Calculated properties

HSE06 gives Te7O6F30 [P-1, triclinic] a calculated E_gap of 4.78 eV. r²SCAN gives Mn5O8 [C2/m, monoclinic] a calculated E_gap of 0.81 eV. HSEsol gives Cd3ZnTe4 [P-43m, cubic] a calculated E_gap of 1.64 eV. HSE06 gives Cs2KLaH6 [Fm-3m] a calculated E_gap of 3.34 eV. HSE06 gives CaIr2P2 [P3221] a calculated E_gap of 0.73 eV. HSE06 predicts that CuAlTe2 [P-42m, tetragonal] has a calculated E_gap of 0.96 eV. Measurements on CuAlTe2 (chalcopyrite, I-42d) find a band gap of 2.06 eV (300 K). r²SCAN gives Ba2SnO4 [P4/mmm, tetragonal] a calculated E_gap of 2.29 eV. HSE06 gives ZnGeTeO6 [P312, trigonal] a calculated E_gap of 4.06 eV. HSE06 predicts that Hg3Ti5Br10 [P3m1, trigonal] has a calculated E_gap of 0.07 eV. HSE06 predicts that Sr2CaSiO5 [P4/ncc] has a calculated E_gap of 5.48 eV. r²SCAN predicts that SrLa2Al2TiO9 [P63/mmc, hexagonal] has a calculated E_gap of 3.27 eV. HSE06 predicts that wurtzite CdS [P63mc, hexagonal] has a calculated E_gap of 2.23 eV. Experiment gives it a band gap of 2.58 eV (at 1.3 K). r2SCAN+rVV10 gives Li3ZnGa2AlS7 [P1, triclinic] a calculated E_gap of 3.26 eV. HSE06 predicts that Mg34SiTe36 [Pm, monoclinic] has a calculated E_gap of 1.67 eV. HSE06 predicts that YBO3 [R-3c, rhombohedral] has a calculated E_gap of 7.05 eV. HSE06 gives Li2UW2O10 [P-1, triclinic] a calculated E_gap of 4.59 eV. HSE06 predicts that Zn4PSeSCl [Pmmn, orthorhombic] has a calculated E_gap of 1.97 eV. HSE06 gives AgMgBeAlTe4 [Pc] a calculated E_gap of 2.77 eV. r2SCAN+rVV10 predicts that GdBi18Sb5Se36 [Pm, monoclinic] has a calculated E_gap of 1.00 eV. HSE06 predicts that ThGeO4 [I41/a, tetragonal] has a calculated E_gap of 6.13 eV. HSE06 predicts that B5C6N5 [Cc, monoclinic] has a calculated E_gap of 1.10 eV. HSE06 gives alpha-Bi2Se3 a calculated E_gap of 0.82 eV. Measurements on Bi2Se3 (R-3m) find a band gap of 0.28 eV (tetradymite type). HSE06 gives AgTeO3 [P21/c, monoclinic] a calculated E_gap of 3.02 eV. r2SCAN+rVV10 gives CdIn31P31Te [R3m, rhombohedral] a calculated E_gap of 0.99 eV.